ordered As2S1.5Se1.5 [Cm] by r²SCAN+rVV10 -> calculated E_g^dir 1.095 eV
GaAlS3(010) surface [Cm], 7.2 Å slab by DFT (PBEsol) -> calculated E_g^dir 1.396 eV
Ag3AuS2 [R32], (0001) surface, 11.0 Å film by LAK -> calculated E_g^dir 0.941 eV
Sr2PH [P3m1], (11-20) surface, 6.6 Å film by HSE06 hybrid DFT -> calculated E_g^dir 1.618 eV
ordered In0.5Ga0.5N(11-20) surface [R3m], 5.1 Å slab by HSE06@PBE -> calculated E_g^dir 1.509 eV [measured: In0.5Ga0.5N (alloy, wurtzite, P63mc): band gap 1.75 eV (film, 295 K, optical absorption)]
BaCa2F6(10-10) surface [P-3m1], 7.0 Å slab by DFT (PBEsol) -> calculated E_g^dir 5.995 eV
4H-SnS2 [P63mc], two-dimensional structure, thickness 1 layer by r²SCAN+rVV10 -> calculated E_g^dir 2.164 eV [measured: bulk SnS2 (CdI2 type, P-3m1): smallest direct gap 2.88 eV (single crystal, forbidden direct transitions, optical absorption)]
Ga3PAsSb(11-20) surface [P3m1], 4.1 Å slab by DFT (PBEsol) -> calculated E_g^dir 1.610 eV
Ge2SeTe [Pmc21] by r²SCAN+rVV10 -> calculated E_g^dir 0.902 eV
InGa3AlP5 [R3m] by DFT-LDA -> calculated E_g^dir 1.071 eV
ordered GeS0.2Te0.8(010) surface [Cm], 6.1 Å slab by HSE06 hybrid DFT (remark: doubtful) -> calculated E_g^dir 0.768 eV
Cd2HgSTe2(010) surface [Imm2], 8.9 Å slab by r2SCAN meta-GGA -> calculated E_g^dir 1.022 eV
SnO2 [P3221] by r2SCAN meta-GGA -> calculated E_g^dir 2.427 eV [measured: SnO2 (P42/mnm): band gap 3.6 eV (bulk)]
NaAgO [F-43m], (110) surface, 4.0 Å film by HSEsol -> calculated E_g^dir 2.639 eV
HfPtS4 [P2/m], sheet, 1 layer by HSE06@PBE -> calculated E_g^dir 2.048 eV
diamond cubic Si(111) surface [Fd-3m], 15.7 Å film with H-terminated surfaces by HSE06 hybrid DFT -> calculated E_g^dir 2.414 eV [measured: bulk Si (diamond, Fd-3m): smallest direct gap 3.4 eV (approximate)]
InGaPAs(11-20) surface [R3m], 6.2 Å slab by HSE06@PBE -> calculated E_g^dir 1.426 eV
Ga2AlP3 [P3m1], (11-20) surface, 5.7 Å film by HSE06@PBE -> calculated E_g^dir 1.321 eV
ordered Ba0.5Sr0.5Cl2(101) surface [P4/mmm], 12.3 Å slab by DFT (PBEsol) -> calculated E_g^dir 5.158 eV
BiSbTe3 [R3m], two-dimensional structure, 3 layers thick by HSE06 hybrid DFT -> calculated E_g^dir 0.571 eV
GeSb2Se2Te2 [R3m], sheet, 2 layers by HSE06 hybrid DFT (remark: doubtful: the gap is so narrow that the bands may be crossed or inverted) -> calculated E_g^dir 0.208 eV
Ga2AlSb3(100) surface [Imm2], 8.7 Å slab by DFT (PBEsol) -> calculated E_g^dir 0.693 eV
Zn2GeO4(110) surface [I-42d], 5.0 Å slab by DFT (PBE) -> calculated E_g^dir 2.479 eV [measured: bulk Zn2GeO4 (willemite, R-3): band gap 4.6 eV]
Sc2AlN3 [Cmcm] by DFT (PBE) -> calculated E_g^dir 0.543 eV